Simulation summary

| Compound | Symmetry | Method | Remark | top zone-centre optical mode [cm⁻¹] | experiment |
|---|---|---|---|---|---|
| Al2W3O12 (aluminum tungstate) | Pbcn | LDA | without LO-TO splitting | 1059 | - |
| layered perovskite strontium orthotitanate | - | r2SCANh | without LO-TO splitting | 575 | highest zone-centre phonon = 578 cm⁻¹ (powder, Raman) |
| CrBr3 | R-3 | PBEsol, harmonic, on the crystal relaxed again in that | without LO-TO splitting | 302 | highest zone-centre phonon = 278 cm⁻¹ (rhombohedral BiI3 type, single crystal, Raman spectroscopy) |
| tellurobismuthite (bismuth telluride) | - | PET-MAD, harmonic, on a structure that the potential relaxed and DFT didn't | without LO-TO splitting | 142 | highest zone-centre phonon = 133 cm⁻¹ (rhombohedral, 300 K, Raman) |
| gadolinium orthoferrite perovskite | - | r2SCAN+U, harmonic | without LO-TO splitting | 649 | highest zone-centre phonon = 640.5 cm⁻¹ (powder, 80 K, Raman) |
| zero-dimensional perovskite tetracesium lead hexabromide | R-3c | vdW-DF3-opt2 | without LO-TO splitting | 122 | Cs4PbBr6 (R-3c): highest zone-centre phonon = 126 cm⁻¹ (film, Raman spectroscopy) |
| honeycomb lithium iridate | - | PBEsol, harmonic, on the crystal relaxed again in that | relaxed again into space group P-1; without LO-TO splitting | 665 | highest zone-centre phonon = 640 cm⁻¹ (powder, micro-Raman) |
| cubic perovskite barium zirconate | - | r2SCAN+D3 | without LO-TO splitting | 505 | highest zone-centre phonon = 516 cm⁻¹ (cubic perovskite, single crystal, infrared reflectivity with Kramers-Kronig analysis) |
| Ba2YCu3O7 (yttrium barium copper oxide) | Pmmm | r2SCAN+U, harmonic | without LO-TO splitting | 585 | - |
| Li3NiCoMnO6 | C2 | vdW-DF2 | without LO-TO splitting | 551 | - |
| hcp zinc | - | revPBE | without LO-TO splitting | 132 | highest zone-centre phonon = 4.57 THz, or 152 cm⁻¹ (hcp, 80 K, Γ3+ mode) |
| FePS3 (iron phosphorus trisulfide) | C2/m | PBE+U | without LO-TO splitting | 552 | highest zone-centre phonon = 579 cm⁻¹ (single crystal, 295 K, Raman) |
| skutterudite cobalt triarsenide | - | r²SCAN | without LO-TO splitting | 319 | - |
| NaNO2 (sodium nitrite) | Imm2 | PET-MAD, harmonic, on a structure that the potential relaxed and DFT didn't | without LO-TO splitting | 1326 | highest zone-centre phonon = 1320 cm⁻¹ (ferroelectric, 298 K, A1 internal mode nu1, only TO modes listed) |
| ZrS3 (zirconium trisulfide) | P21/m | LAK | without LO-TO splitting | 555 | highest zone-centre phonon = 527 cm⁻¹ (monoclinic ZrS3 type, Raman spectroscopy) |
| anti-ReO3 copper(I) nitride | - | PET-OMAD, harmonic, on a structure that the potential relaxed and DFT didn't | without LO-TO splitting | 655 | Cu3N (cubic anti-ReO3, Pm-3m): highest zone-centre phonon = 629.1 cm⁻¹ (film, FTIR reflectivity and transmissivity) |
| delafossite LaCuO2 | R-3m | SCAN | without LO-TO splitting | 658 | highest zone-centre phonon = 652 cm⁻¹ (3-layer polytype, powder, Raman) |
| chalcopyrite-type zinc tin phosphide | - | SCAN | without LO-TO splitting | 356 | - |
| LaVO4 | P21/c | BEEF-vdW | without LO-TO splitting | 856 | highest zone-centre phonon = 874.1 cm⁻¹ (monoclinic monazite, powder, 300 K, Raman spectroscopy) |
| wurtzite zinc oxide | - | r2SCAN+D4 | without LO-TO splitting | 550 | highest zone-centre phonon = 552 cm⁻¹ (the silent B1 mode, at 10 K, by inelastic neutron scattering, on a single crystal) |
| alpha-cesium chloride | - | PET-MAD, harmonic, on a structure that the potential relaxed and DFT didn't | without LO-TO splitting | 95 | CsCl (Pm-3m): highest zone-centre phonon = 101 cm⁻¹ (film, far-infrared transmission) |
| rock-salt NaBr | Fm-3m | r2SCAN+D4 | without LO-TO splitting | 143 | NaBr (Fm-3m): highest zone-centre phonon = 135 cm⁻¹ (film, far-infrared transmission) |
| spinel LiTi2O4 | Fd-3m | PBEsol | without LO-TO splitting | 628 | LiTi2O4 (Fd-3m): highest zone-centre phonon = 625 cm⁻¹ (at 294 K, by Raman scattering, on a single-crystalline film) |
| magnetite (ferroferric oxide) | Fd-3m | PBEsol | without LO-TO splitting | 624 | highest zone-centre phonon = 668 cm⁻¹ (cubic inverse spinel, single crystal, Raman spectroscopy) |